Calculated properties

Ge1 Mg2 O6 Sn1 (R3, no. 146) by SevenNet-0+D3(BJ) (machine-learned potential) => energy of formation -2.2 eV per atom
niobium gold copper silicide Nb2AuCuSi4 (P-4m2, no. 115) by GGA-PBE (remark: doubtful: it includes the strain energy of another functional's geometry) => energy of formation -0.4 eV per atom
Hf3 S3 Se5 Ti1 (P3m1, no. 156) by PBE+D3(BJ) => energy of formation -1.4 eV per atom
OsSe2 (Pa-3) by GGA-PBEsol => energy of formation -0.2 eV per atom [experimental value: formation enthalpy = -136 kJ/mol, or -0.4698 eV/atom (powder, 298 K, torsion effusion decomposition pressures)]
Ge1 Pd1 Pt1 Si1 (Pm, no. 6) by GGA-PBE (remark: doubtful: it includes the strain energy of another functional's geometry) => energy of formation -0.5 eV per atom
palladium platinum germanide PdPtGe2 (P4mm, no. 99), started as P4mm by AM05 (remark: doubtful: it includes the strain energy of another functional's geometry) => energy of formation -0.4 eV per atom
In4Al2As5Sb (P1) by GGA-PBEsol (remark: doubtful: it relaxed to a cell whose proportions differ from the given one's by over 8%) => energy of formation -0.2 eV per atom
niobium zirconium carbide Nb4Zr2C3 (C2/m, no. 12) by r²SCAN => energy of formation -0.6 eV per atom
calcium strontium zirconium oxide CaSrZr2O6 (P4/mmm, no. 123) by GGA-PBEsol => energy of formation -3.3 eV per atom
F2 Nb1 S1 (P4/mmm, no. 123) by GGA-PBE (remark: doubtful: it includes the strain energy of another functional's geometry) => energy of formation -2.1 eV per atom
Ni1 O6 Si2 Zn1 (C2/c, no. 15) by GGA-PBE => energy of formation -2.1 eV per atom
calcium lead platinum oxide CaPbPt3O8 (R3m, no. 160) by LDA => energy of formation -1.4 eV per atom
strontium titanium hafnium oxide Sr2TiHfO6 (Amm2, no. 38) by GGA-PBE => energy of formation -3.2 eV per atom
Cl1 I3 Li4 (Pm-3m, no. 221) by GGA-PBE => energy of formation -1.4 eV per atom
Co2AgAl intermetallic (P-6m2, no. 187) by SevenNet-0 (machine-learned potential) => energy of formation 0.1 eV per atom
yttrium scandium gallium nitride Y2ScGaN4 (R-3m, no. 166) by GGA-PBEsol => energy of formation -1.5 eV per atom
Ba1 C1 O1 Si1 (P3m1, no. 156) by GGA-PBEsol (remark: doubtful) => energy of formation -0.8 eV per atom
GeSc2S2Te2 (R3m) by vdW-DF-cx (remark: doubtful: it includes the strain energy of another functional's geometry) => energy of formation -1.1 eV per atom
nickel copper germanide NiCuGe2 (Pnnm, no. 58) by GGA-PBE => energy of formation 0.0 eV per atom
Hf4 S7 Se1 (R3m, no. 160) by PET-OMAD-S (machine-learned potential) => energy of formation -1.6 eV per atom
WC-type HfN by GGA-PBEsol => energy of formation -1.5 eV per atom [experimental value: HfN (Fm-3m): formation enthalpy = -368.84 kJ/mol (298 K)]
NbTaCo2 intermetallic (P4/mmm, no. 123) by r2SCAN+rVV10 (remark: doubtful: it includes the strain energy of another functional's geometry) => energy of formation -0.2 eV per atom
tin silicide SnSi7 (P3m1, no. 156) by rev-vdW-DF2 (remark: doubtful: it includes the strain energy of another functional's geometry) => energy of formation 0.1 eV per atom
indium gallium antimonide In2GaSb3 (Imm2, no. 44) by LDA => energy of formation -0.1 eV per atom
cadmium indium aluminum oxide CdInAlO4 (R3m, no. 160) by WC (remark: doubtful: it includes the strain energy of another functional's geometry) => energy of formation -1.9 eV per atom
magnesium scandium gallium oxide Mg2ScGa3O8 (Cm, no. 8) by MACE-MPA-0+D3(BJ) (machine-learned potential) => energy of formation -2.6 eV per atom
chalcopyrite MgSiP2 (I-42d, no. 122) by PET-OMAD-S (machine-learned potential) => energy of formation -0.4 eV per atom
C2 Hf1 Si1 (P63mc, no. 186) by LDA => energy of formation 0.0 eV per atom
rock-salt ZrN (Fm-3m) by r²SCAN => energy of formation -2.0 eV per atom [experimental value: formation enthalpy = -87 kcal/mol (298 K)]
rubidium lithium tantalum oxide RbLiTa2O6 (Fm-3m, no. 225) by MACE-MPA-0+D3(BJ) (machine-learned potential) => energy of formation -2.8 eV per atom
hafnium tungsten silicide HfW2Si6 (C2/m, no. 12) by GGA-PBEsol => energy of formation -0.4 eV per atom
cobalt palladium nickel silicide CoPdNiSi6 (P3m1, no. 156) by revTPSS (remark: doubtful: it includes the strain energy of another functional's geometry) => energy of formation -0.4 eV per atom